Calculated properties

With PBE, we obtain for KLiSO (space group P3m1) an atomic volume of 21.1 Å^3/atom.
With PBE, we obtain for Hf$_{2}$ZrNbO$_{8}$ (space group Pmm2) ((010) in-plane biaxial strain of -2.4%) an atomic volume of 10.8 Å^3/atom.
Calculations on ordered MoSe$_{1.25}$S$_{0.75}$ (space group Cm) with LDA yield an atomic volume of 18.7 Å^3/atom.
With AM05, we obtain for ReO3-type scandium(III) fluoride an atomic volume of 16.4 Å^3/atom. Experimentally, it has a volume of 16.15 Å³/atom (300 K, diffraction).
Calculations on magnesium metastannate (space group Pm-3m) with PBE yield an atomic volume of 13.0 Å^3/atom.
With r2SCAN, we obtain for Ba$_{2}$ScTaO$_{6}$ (space group Pmm2) (+1.5% [100] uniaxial strain) an atomic volume of 14.2 Å^3/atom.
Calculations on cubic cobalt monogermanide with MACE-MPA-0 (machine-learned potential) yield an atomic volume of 12.4 Å^3/atom.
With PET-OMat-S (machine-learned potential), we obtain for MnFeNi$_{2}$ (space group Pmmm) ((100) in-plane biaxial strain of -1%) an atomic volume of 11.6 Å^3/atom.
With MACE-MPA-0 (machine-learned potential), we obtain for TaMo$_{3}$ (space group Pm-3m) an atomic volume of 17.0 Å^3/atom.
Calculations on SnPbS$_{4}$ (space group P3m1) with r2SCAN+D3(BJ) yield an atomic volume of 23.7 Å^3/atom.
With PBEsol, we obtain for YSc$_{2}$N$_{3}$ (space group I4/mmm) ((001) in-plane biaxial strain of +2.4%) an atomic volume of 12.8 Å^3/atom.
Calculations on monoclinic wolframite scandium orthoniobate with PET-OMAD-S (machine-learned potential) yield an atomic volume of 11.5 Å^3/atom.
With LDA, we obtain for Ga$_{3}$P$_{2}$As (space group P3m1) (+2.25% [0001] uniaxial strain) an atomic volume of 20.7 Å^3/atom.
With Stillinger-Weber (force field), we obtain for ordered HgSe$_{0.25}$Te$_{0.75}$ (space group P3m1) an atomic volume of 32.2 Å^3/atom.
With PET-OMat-S (machine-learned potential), we obtain for MgCd (space group Fd-3m) an atomic volume of 21.9 Å^3/atom. In the lab, MgCd (Pmma) shows a volume of 21.31 Å³/atom (diffraction).
Calculations on BaLaZr$_{2}$O$_{6}$ (space group Fm-3m) with SevenNet-0 (machine-learned potential) yield an atomic volume of 15.1 Å^3/atom.
Calculations on 2H-zinc monoselenide with r2SCAN yield an atomic volume of 22.7 Å^3/atom. In the lab, it shows a volume of 22.39 Å³/atom (diffraction).
With MACE-MPA-0 (machine-learned potential), we obtain for SnC7 (space group P-43m) an atomic volume of 7.7 Å^3/atom.
Calculations on silicon(IV) oxide (space group Pccn) ((100) in-plane biaxial strain of +3%) with optB88-vdW yield an atomic volume of 14.2 Å^3/atom. Measurements on unstrained SiO2 (P3121) find a volume of 12.62 Å³/atom (diffraction).
With PBEsol, we obtain for LaFe2AsN (space group Cmcm) (+1% biaxial strain in the (100) plane) an atomic volume of 14.1 Å^3/atom.
Calculations on Na$_{2}$Be$_{2}$O$_{3}$ (space group P2$_{1}$/c) with PBEsol yield an atomic volume of 9.0 Å^3/atom.
Calculations on rock-salt lanthanum monoarsenide with revPBE yield an atomic volume of 30.3 Å^3/atom. When it is measured, the volume is 28.72 Å³/atom (diffraction).
Calculations on C15 TaV$_{2}$ (-0.8% [111] uniaxial strain) with PBEsol yield an atomic volume of 14.6 Å^3/atom. In experiments on unstrained TaV2 (Fd-3m), the volume is 15.29 Å³/atom (diffraction).
With CHGNet 0.3.0 (machine-learned potential), we obtain for TaVO4 (space group Cmmm) an atomic volume of 11.5 Å^3/atom.
With PBEsol, we obtain for Sr3Ti2SnO9 (space group P4/mmm) (-0.8% uniaxial strain along [001]) an atomic volume of 12.3 Å^3/atom.
Calculations on ordered Mg$_{0.75}$Zn$_{0.25}$O (space group P-43m) ((001) in-plane biaxial strain of -1.5%) with PET-OMat-S (machine-learned potential) yield an atomic volume of 12.2 Å^3/atom.
Calculations on NbMo3 (space group Cmmm) with WC yield an atomic volume of 16.0 Å^3/atom.
With MACE-MPA-0 (machine-learned potential), we obtain for Ni2CuIn (space group F-43m) an atomic volume of 13.5 Å^3/atom.
With PET-MAD-S 1.6 (machine-learned potential), we obtain for TaSi (space group I41md) an atomic volume of 16.9 Å^3/atom.
With EAM (force field), we obtain for NiCu3 (space group Cmmm) (remark: doubtful: it relaxed to a cell whose proportions differ from the given one's by over 8%) an atomic volume of 12.2 Å^3/atom.
Calculations on Y$_{2}$Ni$_{12}$As$_{7}$ (space group P-6) with PBE yield an atomic volume of 13.8 Å^3/atom.
Calculations on ordered CdSe$_{0.5}$Te$_{0.5}$ (space group R3m) ((0001) in-plane biaxial strain of -1%) with Stillinger-Weber (force field) yield an atomic volume of 30.3 Å^3/atom.